Simulation summary

## ordered CdSe0.75S0.25 (P-43m)
HSE06 results
calculated band gap: 1.64 eV

## La2MnTiO6 (P21/c)
r²SCAN+U results
calculated least direct gap: 2.22 eV

## HfPdAs (P-62m), (0001) surface
r²SCAN results
work function: 4.93 eV

## CdVO3 (Pnma)
r²SCAN results
volume: 13.4 Å³/atom
lab value: volume 13.39 Å³/atom (diffraction)

## maldonite (Au2Bi), (111) surface
r²SCAN+D4 results
surface energy: 0.84 J/m2

## Ag2HgSiSe4 (I-42m)
HSE06 results
calculated band gap: 0.89 eV

## Pd3Se2 (R32)
r²SCAN results
top edge of the filled d states: -1.33 eV

## Ti6C5 (C2/m)
r²SCAN+DMFT at 600 K with a fixed double counting results
magnetic ions' share of the states at the poorer edge of the gap by DMFT, taken as 0 if there is no gap or a wide band sets it: 0.00 %

## KV3O7 (C2/m)
r²SCAN+U results
volume: 13.0 Å³/atom

## Cs2As3 (Fmmm)
the RPA on a reaction (on r²SCAN's orbitals) results
energy to give off solid As by the RPA: 0.40 eV per As atom

## LiYS2 (R-3m)
r²SCAN results
magnetic moment: 0.00 μB/atom

## rutile NbO2 (P42/mnm)
derived from r²SCAN and from the RPA on formation and cohesion (on r²SCAN's orbitals) results
disagreement between the RPA's formation energy and the functional's: 0.122 eV per atom

## Sm2Pt3Ge5 (Ibam), (101) surface
r²SCAN results
surface energy: 0.91 J/m2

## HfCu (P4/nmm)
optB86b-vdW results
magnetic moment: 0.00 μB/atom

## ScInSe2 (R-3m)
r²SCAN+rVV10 results
shear modulus: 28 GPa
Young's modulus: 71 GPa

## ordered Sr0.5Ca0.5P (P-62m)
r²SCAN results
density: 3.00 g/cm³
energy above competing phases: -4 meV/atom
cohesive energy: 3.93 eV/atom

## Hg2CdTeS2 (Cmc2_1), (310) surface
r²SCAN+rVV10 results
remark: perhaps lowered by a distortion
surface energy: 0.34 J/m2

## Ba2NH (R-3m)
r²SCAN results
magnetic moment: 0.00 μB/atom

## Sr2CeNb2N6 (I4/mmm)
r²SCAN results
shear modulus: 74 GPa
Young's modulus: 191 GPa

## ZrCd7 (Fm-3m)
r²SCAN results
volume: 21.6 Å³/atom

## Hg2CdTe3 (Cc)
r²SCAN+rVV10 results
bulk modulus: 43 GPa

## CaAcZn2 (Fm-3m)
r²SCAN results
density: 6.03 g/cm³
energy above competing phases: -21 meV/atom
cohesive energy: 2.42 eV/atom
states at Fermi level: 0.63 per eV per atom

## V6SnSi (Pm-3)
GGA-PBEsol results
formation energy: -0.29 eV/atom

## MgCrVO4 (Imma), start: r²SCAN
DFT (r²SCAN) results
band gap of the r2SCAN run from which G0W0 starts: 0.58 eV